[HISS] Ba₂LaRuO₆ [P1̄] (remark: not the ground state): calculated widest band gap in the vicinity of the Fermi level = 3.241 eV, calculated E_LUMO − E_HOMO = 3.241 eV
[HSE] Rb₂SrCdAs₂ [P4̄m2], Li at the Cd position, 1 in every 4 substituted: calculated widest band gap in the vicinity of the Fermi level = 0.934 eV, calculated E_LUMO − E_HOMO = 0.000 eV, total spin moment per cell = 1 μB, maximum site-projected spin moment = 0.101 μB
[HSE] BaLa₂PdO₅ [P4/mbm], Cl at the O position (6-fold site), 1 in every 20 substituted: calculated widest band gap in the vicinity of the Fermi level = 2.316 eV, calculated E_LUMO − E_HOMO = 2.316 eV, total spin moment per cell = 1 μB, maximum site-projected spin moment = 0.677 μB
[LDA] CuIrGeS₄ [Imma], Si at the Ge position, 1 in every 4 substituted: calculated widest band gap in the vicinity of the Fermi level = 0.651 eV, calculated E_LUMO − E_HOMO = 0.651 eV
[GW (G₀W₀@HSE06)] GaPSe₄ [P4̄2c], Sn at the Ga position, 1 in every 4 substituted (remark: doubtful): calculated widest band gap in the vicinity of the Fermi level = 1.045 eV
[OFR2] Ba3Y4O9 [R3], Au substituting for Y (site 4 of 4), 25% Au (remark: doubtful): calculated widest band gap in the vicinity of the Fermi level = 1.098 eV [measured: undoped Ba3Y4O9 (R3): band gap = 5.59 eV (powder, diffuse reflectance)]
[GGA-PBEsol] delafossite copper(I) gallium oxide, Cr at the Cu position, Cr doping level: 14.3% (remark: doubtful): calculated widest band gap in the vicinity of the Fermi level = 0.385 eV [measured: undoped CuGaO2 (R-3m): band gap = 2.55 eV (powder, optical absorption)]
[r²SCAN+rVV10] BiAs₂S₄ [P1]: calculated widest band gap in the vicinity of the Fermi level = 1.458 eV, calculated E_LUMO − E_HOMO = 1.458 eV
[BEEF-vdW] BaCuBiTe₃ [P1̄], Sb at the Bi position, 1 in every 6 substituted: calculated widest band gap in the vicinity of the Fermi level = 0.544 eV, calculated E_LUMO − E_HOMO = 0.544 eV
[HISS] Ti2PtNiGe2 [P-4m2]: calculated widest band gap in the vicinity of the Fermi level = 0.584 eV, calculated E_LUMO − E_HOMO = 0.584 eV
[M11-L] CsKSe₅ [Cm]: calculated widest band gap in the vicinity of the Fermi level = 1.297 eV, calculated E_LUMO − E_HOMO = 1.297 eV
[DD-RSH-CAM] chalcopyrite ZnSiP2 [I-42d], Ru substituting for Zn, 6.25% Ru (remark: doubtful): calculated widest band gap in the vicinity of the Fermi level = 0.999 eV [measured: undoped ZnSiP2 (chalcopyrite, I-42d): band gap = 2.07 eV]
[HSE] ordered InP₀.₅As₀.₅ [Pmm2]: calculated widest band gap in the vicinity of the Fermi level = 0.825 eV, calculated E_LUMO − E_HOMO = 0.825 eV
[LDA] ordered Mg₀.₂Zn₀.₈Te [I4̄m2]: calculated widest band gap in the vicinity of the Fermi level = 1.309 eV, calculated E_LUMO − E_HOMO = 1.309 eV
[WC] iron trigallide [P4₂/mnm]: calculated widest band gap in the vicinity of the Fermi level = 0.435 eV, calculated E_LUMO − E_HOMO = 0.435 eV
[MS1] Nb₂AgF₁₂, Br at the F position (site 3 of 6) in a sheet, 1 in every 24 substituted: calculated widest band gap in the vicinity of the Fermi level = 2.930 eV, calculated E_LUMO − E_HOMO = 0.774 eV